Calculated properties

According to r2SCAN, hexagonal AuPtCa2P2 (space group P-6m2) (under biaxial strain of +4.5% in the (001) plane, other dimensions fixed) (remark: without LO-TO splitting) has a highest zone-center phonon of 262 cm⁻¹.
According to r2SCAN, trigonal ordered Hf0.75Ti0.25P (space group P3m1) (under 2.5 GPa) (remark: without LO-TO splitting) has a highest zone-center phonon of 399 cm⁻¹.
According to HSE12s, hexagonal ordered Sn0.5Ge0.25Si0.25 (space group P-6m2) (remark: without LO-TO splitting) has a highest zone-center phonon of 446 cm⁻¹.
Measurements on MoSe2 (2H, P63/mmc) find a highest zone-centre phonon of 353 cm⁻¹ (few layers, film, 2 layers, 300 K, confocal Raman). At the r2SCAN level, tetragonal MoSe2 (space group P42/mnm) (remark: without LO-TO splitting) shows a highest zone-center phonon of 280 cm⁻¹.